Calculated properties

At the PBEsol level, Cu2MnO6Te in R3 (-0.75% equibiaxial strain in (0001)) shows a net magnetic moment μ of 0.27 μB per atom.
At the BEEF-vdW level, BrRhS in P3m1 shows a formation energy from the elements of -0.52 eV/atom.
According to r²SCAN, Fe2Mn3NiPt2 in Amm2 has a net magnetic moment μ of 2.11 μB per atom.
At the rMS-RPBEl level, Ta2CrTe6 in C2/m (remark: doubtful: it includes the strain energy of another functional's geometry) shows a formation energy from the elements of -0.28 eV/atom.
At the MACE-MPA-0 (machine-learned potential) level, Hf5Zn in P4/mmm shows an elastic tensor component C44 of 68.81 GPa, a VRH Poisson's ratio of 0.340, a speed of sound (longitudinal, polycrystalline) of 3.634 km/s, a transverse acoustic velocity v_T in polycrystalline form of 1.789 km/s and an elastic Debye temperature θ_D of 217.0 K.
At the PBEsol level, Ge2Li2Se3 in C2/m (remark: doubtful) shows a directionally averaged hole effective mass (harmonic mean) of 0.161 m_0.
At the HSE12 level, GaNi5P in P4/mmm (+0.8% equibiaxial strain in (100)) shows a computed band gap of 0.00 eV.
At the HSE06 level, Mg4Pb4SSe4Te3 in P1 shows a computed band gap of 1.13 eV.
At the PET-OMAD-S (machine-learned potential) level, PtSe2 in P21/c (remark: doubtful: it includes the strain energy of another functional's geometry) shows a formation energy from the elements of -0.28 eV/atom.
According to r²SCAN, Ga2LaYZn2 in P-3m1 (at the lattice parameters of SrYZn2Ga2) has a computed band gap of 0.00 eV.
According to r2SCAN+D3(BJ), MoNbS4 in Pmmn has a volume of 18.7 A^3/atom.
At the mBJ level, CuAu-type copper gallium telluride shows a strong optical absorption onset E_onset at 10 μm⁻¹ of 1.544 eV, an optical reflectivity at a wavelength of 589 nm of 28.83 %, a 589 nm refractive index of 3.115, a 589 nm extinction coefficient of 0.758, a 193 nm refractive index of 2.067 and a 193 nm extinction coefficient of 2.139. As measured, CuGaTe2 (I-42d) has a refractive index of 2.83 (at 2480 nm).
According to r2SCAN+rVV10, ordered SnSe0.5Te0.5 in Cm (+0.5% uniaxial deformation along [100]) has a volume of 30.1 A^3/atom.
According to PBEsol, HfO8Ti2Zr in Cm has an average electron effective mass of 0.83 m_0.
At the HSE06+BSE level, C4H6N4O3Se2 in P-1 shows a lowest direct exciton binding energy of 1.595 eV, an E_opt (first bright exciton) of 3.301 eV and a refractive index n at 589 nm with electron-hole interaction of 1.987.
At the vdW-DF2 level, AuLa2Li5Y4 in I4/mmm (remark: doubtful: it includes the strain energy of another functional's geometry) shows a formation energy from the elements of -0.06 eV/atom.
According to SCAN+rVV10, NbNi2 in P63/mmc (-3% equibiaxial strain in (0001)) has an average DOS within approximately ±0.4 eV of the Fermi level of 1.245 states/eV per atom.
According to SevenNet-0+D3(BJ) (machine-learned potential), Cu2Ga2SiGeSe8 in C2 has a lowest ω_opt(Γ) (< 0 if imaginary) of 46.38 1/cm.
According to GFN1-xTB (tight binding), gamma-silicon nitride (-0.8% uniaxial deformation along [110]) has a volume of 9.0 A^3/atom. Measurements on unstrained Si3N4 (P63/m) find a volume of 10.42 Å³/atom (diffraction).
According to HSE06+D3(BJ), C24H12B2N4S4 in P-1 (at 1 GPa) has a volume of 11.4 A^3/atom. Experiment gives C24H12B2N4S4 (P-1) at ambient pressure a volume of 12.53 Å³/atom (173 K, diffraction).
At the r²SCAN level, BiSbTl2 in Ima2 shows a calculated density of 7.803 g/cm³, a ⟨d_NN⟩ of 2.926 Å, a unit cell dimension a of 9.618 Å, a b-axis lattice constant of 9.630 Å and a unit-cell parameter c of 13.59 Å.
At the rev-vdW-DF2 level, MoS3SeSn in C2/m shows a volume of 21.2 A^3/atom.
At the SevenNet-l3i5 (machine-learned potential) level, ZGP in Aem2 shows an energy difference ΔE with respect to the I-42d ordered configuration of 20.94 meV atom⁻¹.
According to r2SCAN+D3(BJ), Xe in Fm-3m (remark: doubtful) has a directionally averaged hole effective mass (harmonic mean) of 1.521 m_0.